{"compound": "S₃Se₃Ti₂V", "space_group": "P3m1, No. 156", "method": "rVV10+SOC", "magnetization M [Bohr magnetons per atom]": 0.09}
{"compound": "CuIn₂O₄", "space_group": "P4/ncc, No. 130", "method": "HSE06", "remark": "not the ground state", "magnetization M [Bohr magnetons per atom]": 0.14}
{"compound": "full-Heusler CrFe₂Ga", "method": "r2SCAN-L", "magnetization M [Bohr magnetons per atom]": 0.25, "lab value": "saturation moment per atom = 0.65 μB (L2_1)"}
{"compound": "FeGe₂", "space_group": "I4/mcm, No. 140", "system": "pressurized to 3 GPa", "method": "rMGGAC", "magnetization M [Bohr magnetons per atom]": 0.56}
{"compound": "AlCo₂Ni", "space_group": "P4/mmm, No. 123", "method": "LDA", "magnetization M [Bohr magnetons per atom]": 0.74}
{"compound": "SrMoF6", "space_group": "C2/m", "system": "+1.5% biaxial strain in the (100) plane, other dimensions held", "method": "r2SCAN", "remark": "doubtful: it relaxed to a cell whose proportions differ from the given one's by over 8%", "magnetization M [Bohr magnetons per atom]": 0.25}
{"compound": "GeInMn₂", "space_group": "I4mm, No. 107", "method": "r2SCAN+rVV10", "magnetization M [Bohr magnetons per atom]": 1.71}
{"compound": "AlCo₂Fe", "space_group": "Fm-3m, No. 225", "system": "-3% isotropic strain within the (001) plane", "method": "rMS-RPBEl", "magnetization M [Bohr magnetons per atom]": 1.25, "lab value": "unstrained AlCo2Fe (Fm-3m): saturation moment per atom = 1.317 μB"}
{"compound": "CoFI", "space_group": "P21/m", "method": "HSE06", "magnetization M [Bohr magnetons per atom]": 1.00}
{"compound": "paramontroseite VO2", "space_group": "Pnma", "system": "+1.2% biaxial strain in the (010) plane", "method": "r2SCAN", "magnetization M [Bohr magnetons per atom]": 0.33}
{"compound": "Ti2Te3", "space_group": "R-3m", "method": "rev-vdW-DF2", "magnetization M [Bohr magnetons per atom]": 0.29}
{"compound": "orthorhombic CuGeO₃", "system": "uniaxially strained by -1.5% along [010]", "method": "PBEsol+SOC", "remark": "not the ground state", "magnetization M [Bohr magnetons per atom]": 0.20}